r2SCAN+rVV10 gives In3Te2S2 [C2/m] a net spin moment of 0.0 μB per atom.
DFT-r2SCAN predicts that Ba5Nb4O15 [P-3m1] has an energy of the self-trapped electron level below the conduction band edge of 0.93 eV and an EST (electron) of 0.30 eV.
HSE06+D3 predicts that Cd4TeS3 [Pmm2] has a computed energy band gap of 1.4 eV.
r2SCANh predicts that Bi16HfZr7O40 [Cm] has an average volume per atom of 13 Å³/atom.
DFT-HSE06 predicts that Ba12NiRu3O28 [P1] has a computed energy band gap of 0.2 eV.
r2SCAN+rVV10 predicts that beta-GeSe2 [P2_1/c] (orbitals: Ge Se) has a relative Ge-p weight at the conduction band edge of the isolated layer of 12 %, a Se s-orbital character of the CBM in the freestanding monolayer of 5 % and a relative Se-p weight at the conduction band edge of the isolated layer of 50 %.
DFT-PBEsol predicts that the (301) surface plane of Ni4B3 [Pnma] (spin polarisation off) has a surface energy of 2.7 J/m2.
an optimally tuned hybrid (PBE-based, with a spin-orbit correction) gives AlNbCl8 [Cmcm] a computed smallest vertical gap minus fundamental gap at the optimally tuned hybrid level of 0.03 eV.
r2SCAN+D4 gives YSe3 [Cmcm] a modulus of rigidity (G) of 30 GPa and an elastic modulus of 75 GPa.
DFT-r2SCAN gives a neutral missing N atom in ZrTi4N6 [Cmcm] a change in total cell magnetization due to one vacancy of 0.00 μ_B.
DFT-HSE06 gives wolframite-type MgWO4 [P2/c] a computed minimum direct energy gap of 5.04 eV, a computed fundamental gap including spin–orbit effects of 4.95 eV, a ρ of 6.89 g/cm³ and an energy above the convex hull of competing phases of -83 meV/atom. When it is measured, the band gap is 4.06 eV (wolframite, direct, optical absorption), the optical gap is 4.17 eV (at an unstated temperature, by ultraviolet–visible spectroscopy, on a sample made by solid-state reaction) and the density is 6.89 g/cm³.
r2SCAN+rVV10 predicts that CaZrV2O8 [C2/c] has an incompressibility of 131 GPa.